DFT results

PET-OMAD-S (machine-learned potential) gives V3Ag (Cmmm) a bulk modulus K of 160 GPa.
HISS predicts that W5Ta2 (R-3m) has an electronic DOS in a window of about ±0.2 eV centered on the Fermi energy of 0.303 states/eV per atom.
LDA gives Cr3V2 (I4/mmm) (biaxial ε_∥ = +0.5%, (110) plane) a V/N of 11 Å3/atom.
r2SCAN gives PbHgSe2 (Pmc2_1) a hole eff. mass (directional harmonic avg.) of 0.582 m0.
r2SCAN-L gives IrCo2Si3 (P4/mmm) an electronic DOS in a window of about ±0.2 eV centered on the Fermi energy of 0.684 states/eV per atom.
r2SCAN gives beta-HfBaP2O8 (biaxial ε_∥ = +1.5%, (0001) plane) a lowest optical phonon frequency at Γ (imaginary shown as negative) of 38.47 cm-1, a mean high-frequency relative permittivity of 2.850, a mean long-wavelength refractive index of 1.688 and a Δn (n_e − n_o) of -0.015.
PBEsol+D3(BJ) predicts that Al2NP (R3m) has a formation enthalpy of -0.7 eV/atom.
HSEsol predicts that TaBi2NaO6 (R3) (biaxial ε_∥ = -3%, (10-10) plane) has a computed lowest direct band-gap energy E_dir of 4.121 eV.
PBEsol predicts that zirconium(IV) silicate (I-4m2) has a G_Hill of 20.31 GPa, a polycrystalline Young's modulus (Hill) of 57.31 GPa, an isotropic Poisson ratio (VRH) of 0.411, a polycrystalline longitudinal sound velocity of 7.879 km s⁻¹ and a transverse wave speed c_T in a polycrystalline solid of 3.061 km s⁻¹. In the lab, ZrSiO4 (zircon (metamict)) shows a transverse speed of sound of 4.086 km/s (298 K, metamict, radiation-damaged; Hill average, ultrasonic pulse). In the lab, ZrSiO4 (zircon, I41/amd) shows a shear modulus of 108.92 GPa (single crystal, 298 K, Hill average from single-crystal elastic constants, ultrasonic pulse), a Young's modulus of 230 GPa (298 K) and a Poisson's ratio of 0.25 (298 K). In the lab, ZrSiO4 (zircon, metamict) shows a longitudinal speed of sound of 8.308 km/s (single crystal, 298 K, metamict (radiation-damaged), Hill average from single-crystal elastic constants, ultrasonic pulse).
SevenNet-l3i5 (machine-learned potential) predicts that Ta6MoRh (Cmmm) (remark: without LO-TO splitting) has a highest phonon wavenumber at q = 0 (without LO–TO splitting) of 180 cm-1.
HSE12+SOC gives IrBa2O4 (I4/mmm) (biaxial ε_∥ = -1%, (110) plane) a computed bandgap of 0.0 eV. Measurements on IrBa2O4 (I4/mmm) find a band gap of 0.11 eV (film, 295 K, optical absorption edge).
PBEsol gives hexagonal iron monogermanide (-1.2% [1-100] uniaxial strain) a V/N of 14 Å3/atom. In experiments on unstrained FeGe (P213), the volume is 12.89 Å³/atom (diffraction).
optB88-vdW predicts that Sn6STe5 (P-3m1) (at 3 GPa) has a V/N of 30 Å3/atom.
HSE06 gives ordered HfTa0.5Nb0.5Ge (Immm) a V/N of 18 Å3/atom.
r2SCAN predicts that hafnium disilicide (P6_222) has a formation enthalpy of -0.5 eV/atom.
LDA (VWN) gives Ni9PtMn2 (P-3m1) an electronic DOS in a window of about ±0.4 eV centered on the Fermi energy of 1.414 states/eV per atom, a spin polarization P close to the Fermi level of -11.52 % and a largest local spin magnetic moment μ_spin of 3.155 Bohr magnetons.